Simulation summary

TiHgS2 in R-3m by PET-OMAD-S (machine-learned potential) -> heat of formation -1.02 eV per atom
cubic aluminum antimonide AlSb in Pa-3 by WC -> heat of formation -0.06 eV per atom [lab value: AlSb (F-43m): formation enthalpy -50.4 kJ/mol, or -0.2612 eV/atom (298 K, tabulated standard enthalpy)]
tetragonal Sn<sub>6</sub>Pb<sub>2</sub>TeSe<sub>7</sub> in I4/mmm by PBEsol -> heat of formation -0.43 eV per atom
cubic intermetallic Ta<sub>6</sub>InSn in Pm-3 by SevenNet-l3i5 (machine-learned potential) -> heat of formation 0.04 eV per atom
Mg3CdHf4Ni6 in Pm by MS1 (remark: doubtful: it includes the strain energy of another functional's geometry) -> heat of formation -0.21 eV per atom
tetragonal Ti<sub>2</sub>IrPtNi<sub>2</sub>Tl<sub>2</sub> in P-4m2 by SOGGA -> heat of formation -0.22 eV per atom
tetragonal tin mercury selenide Sn<sub>4</sub>HgSe<sub>5</sub> in I4/mmm by PBEsol -> heat of formation -0.38 eV per atom
hexagonal vanadium cobalt germanide VCo<sub>6</sub>Ge<sub>6</sub> in P6/mmm by PET-OMat-S (machine-learned potential) -> heat of formation -0.20 eV per atom
orthorhombic magnesium aluminum silicide Mg<sub>2</sub>AlSi<sub>2</sub> in Immm by r2SCAN+SOC -> heat of formation 0.03 eV per atom
trigonal ZrNb<sub>2</sub>Si<sub>2</sub>C<sub>5</sub> in P3m1 by PET-OMat-S (machine-learned potential) -> heat of formation 0.08 eV per atom
orthorhombic manganese silicide MnSi<sub>6</sub> in Cmcm by r2SCAN+rVV10 (remark: doubtful: it includes the strain energy of another functional's geometry) -> heat of formation 0.39 eV per atom
CO2 in Pa-3 by SevenNet-l3i5+D3(BJ) (machine-learned potential) -> heat of formation -1.32 eV per atom
tetragonal palladium platinum silicide PdPtSi<sub>2</sub> in P4mm by RPA@r2SCAN -> heat of formation -0.50 eV per atom
monoclinic lutetium palladium platinum silicide Lu<sub>2</sub>Pd<sub>5</sub>PtSi in Cm by PBEsol -> heat of formation -0.93 eV per atom
rhombohedral palladium tungsten selenide Pd<sub>3</sub>WSe<sub>5</sub> in R3 by LDA (remark: doubtful: it includes the strain energy of another functional's geometry) -> heat of formation -0.06 eV per atom
Ir3Pt4Cu in P4/mmm by MACE-MPA-0 (machine-learned potential) -> heat of formation 0.05 eV per atom
rhombohedral platinum palladium selenide Pt<sub>3</sub>PdSe<sub>8</sub> in R-3m by rMS-RPBEl (remark: doubtful: it includes the strain energy of another functional's geometry) -> heat of formation -0.29 eV per atom
tetragonal RbBrF in I4/mmm by LDA (remark: doubtful: it includes the strain energy of another functional's geometry) -> heat of formation -2.06 eV per atom
tetragonal intermetallic VMo<sub>2</sub> in I4/mmm by RPA@PBEsol (remark: doubtful: it includes the strain energy of another functional's geometry) -> heat of formation -0.11 eV per atom
HfGe2SiO8 in Pmmn by r2SCAN -> heat of formation -2.52 eV per atom
tetragonal barium copper telluride BaCuTe<sub>2</sub> in P4/nmm by HSE06 (remark: doubtful: it includes the strain energy of another functional's geometry) -> heat of formation -1.08 eV per atom
Y2Pt5P2 in P4/mmm by TM (remark: doubtful: it includes the strain energy of another functional's geometry) -> heat of formation -0.98 eV per atom
orthorhombic calcium lanthanum yttrium telluride CaLaY<sub>2</sub>Te<sub>4</sub> in Imma, Imma atomic arrangement with 62% mixed pairs by SCAN (remark: doubtful: it includes the strain energy of another functional's geometry) -> heat of formation -1.60 eV per atom
tetragonal sodium iridium bromide Na<sub>2</sub>IrBr<sub>5</sub> in P4/mmm by r2SCAN -> heat of formation -1.00 eV per atom